Simulation summary

At the DFT-r2SCAN level, TaMnPd6 intermetallic (space group P4/mmm, #123) (remark: the magnetic order is undecided) shows a maximum local magnetic moment of 4.28 μB, a saturation magnetization of 0.45 T, a spin polarization ratio at the Fermi energy (absolute value) of 17 % and a magnetic energy difference ΔE = E_other − EFM (lowest-energy other order) of 2 meV per magnetic atom.
In experiments on La3GaOS5 (Pnma), the volume is 21.67 Å³/atom (diffraction). According to HSEsol, La3GaOS5 (space group Pnma) has a volume per atom of 21 Å³ per atom.
At the r2SCAN+rVV10 level, wurtzite-stannite CdCu2S4Si shows a splitting between the lowest and next conduction bands at the conduction band minimum of 0.73 eV, a smallest separation ΔE_min to the next band for near-edge hole states of 0.08 eV, a minimum eigenvalue of the hole effective-mass tensor of 0.57 m₀, a mh* along the heaviest direction of 2.58 m₀, a magnitude of the exchange splitting of the valence band edge of 0.00 eV and a VB1–VB2 splitting at the VBM of 0.14 eV.
At the DFT-r2SCAN level, AsCeCuH (space group P4/nmm, #129) (remark: the magnetic order is undecided) shows a maximum local magnetic moment of 0.92 μB, a saturation magnetization of 0.18 T and a spin polarization ratio at the Fermi energy (absolute value) of 56 %.
At the a fit to the RPA's screening (on r2SCAN's bands) level, MgTiN2 (magnesium titanium nitride) (space group R-3m, #166) shows an inverse screening length of 1.45 Å⁻¹.
According to DFT-r2SCAN, Ge2Na2O7Sn2 (space group P-3, #147) has a volume per atom of 15 Å³ per atom.
According to DFT-r2SCAN, the (20-3) surface of Sr8BiZr7O24 (strontium bismuth zirconium oxide) (space group P-1, #2) has a surface energy per unit area of 1.1 J m-2.
According to DFT-r2SCAN, Sc2Zr3N4 (scandium zirconium nitride) (space group C2/m, #12) has a heat of formation of -1.8 eV/atom.
At the r2SCAN+rVV10 level, Sc3Sb2 (scandium antimonide) (space group P4/nmm, #129) shows a compression modulus of 74 GPa.
According to the study of adsorption in HSE06 (starting from r2SCAN+rVV10's structures), the (100) surface of HfSiO4 (space group I41/amd) has an E_ads(H) from HSE06 of 1.73 eV.
According to DFT-r2SCAN, LiRhSn4 (space group I4/mcm) has a heat of formation of -0.3 eV/atom.
According to DFT-r2SCAN, Pd2In intermetallic (space group Pnma, #62) has a ρ_calc of 10.98 g/cm3, an E_compound − E_competing phases of -10 meV atom⁻¹, an energy of cohesion of 4.10 eV/atom and a Fermi-level density of states of 0.41 per eV per atom.
According to DFT-r2SCAN, La2CuSi3 (lanthanum copper silicide) (space group Fmmm, #69) has a volume per atom of 21 Å³ per atom.
According to DFT-HSE06, GeHfO4 (space group I4_1/amd, #141) (remark: without LO-TO splitting) has a highest phonon wavenumber at q = 0 (without LO–TO splitting) of 930 cm⁻¹.
According to r2SCAN+rVV10, C2CoN2S2 (space group C2/m, #12) has a sliding barrier ΔE_slide of 3.83 meV/Å² and an interlayer sliding barrier (at the harder gap if there are two) of 3.83 meV/Å².
At the DFT-r2SCAN level, Hf3Ir intermetallic (space group I-42m, #121) (remark: the magnetic order is undecided) shows a net magnetization of 0.1 μB/atom.
At the DFT-r2SCAN level, the (116) surface of Ca3YPt4 (space group I4/mmm) shows a surface energy per unit area of 1.0 J m-2.
At the DFT-PBEsol level, PtBiSb (platinum bismuth antimonide) (space group P2_13, #198) shows a modulus of rigidity (G) of 43 GPa and a Young's modulus of elasticity of 113 GPa.
According to DFT-r2SCAN, Pd3Te8 (palladium telluride) (space group R-3, #148) has an E_surf for the lowest-energy termination of the most easily formed face of 0.19 J m-2 and a work function of the most stable termination of the lowest-energy surface of 4.89 eV.
At the DFT-HSE06 level, α-MnS (space group Fm-3m) shows a computed smallest direct gap of 3.42 eV.
According to DFT-HSE06, Sr2FePdO6 (strontium iron palladium oxide) (space group I4/m, #87) has a computed electronic band gap of 0.0 eV.
According to DFT-r2SCAN, LiZr3Co8 (space group R3m) has a net magnetization of 0.7 μB/atom.
At the r2SCAN+rVV10 level, the (110) surface of Ba2TaS4 (barium tantalum sulfide) (space group I4/mmm, #139) shows a surface energy per unit area of 0.7 J m-2.
At the r2SCAN+rVV10 level, wurtzite-stannite Cu2MgS4Si shows a Wulff shape flatness of 1.48, an area fraction of the dominant facet family in the Wulff shape of 32 %, an area-averaged γ of the equilibrium crystal shape (ECS) of 0.579 J m-2 and an E_form (5 nm NP) of -0.758 eV/atom.
According to DFT-r2SCAN, the (110) surface of TiNb2O7 (titanium niobium oxide) (space group Cm, #8) has a surface energy per unit area of 0.9 J m-2.
At the r2SCAN+U level, Cu8PdAl15O32 (space group C2/m) shows a heat of formation of -2.5 eV/atom.
According to DFT-r2SCAN, BaSrAg3 intermetallic (space group Cmcm, #63) has a modulus of rigidity (G) of 15 GPa and a Young's modulus of elasticity of 40 GPa.
At the DFT-r2SCAN level, Ni5Ga6 (space group P-3m1) shows a ρ_calc of 8.46 g/cm3, an E_compound − E_competing phases of 35 meV atom⁻¹, an energy of cohesion of 4.04 eV/atom and a Fermi-level density of states of 0.37 per eV per atom.
According to DFT-r2SCAN, the (100) surface of LaIrO4 (lanthanum iridium oxide) (space group P2_1/c, #14) (slab: large) has a H adsorption energy (r2SCAN) of -1.296 eV.
According to DFT-r2SCAN, Ca2V3O8 (calcium vanadium oxide) (space group C2/m, #12) (remark: the magnetic order is undecided) has a net magnetization of 0.2 μB/atom.
At the DFT-r2SCAN level, Pd12GaBi3 intermetallic (space group P4/mmm, #123) shows a net magnetization of 0.0 μB/atom.
According to DFT-r2SCAN, the (11-21) surface of Zr6CoAs2 (space group P-62m) (no spin) has a surface energy per unit area of 1.7 J m-2.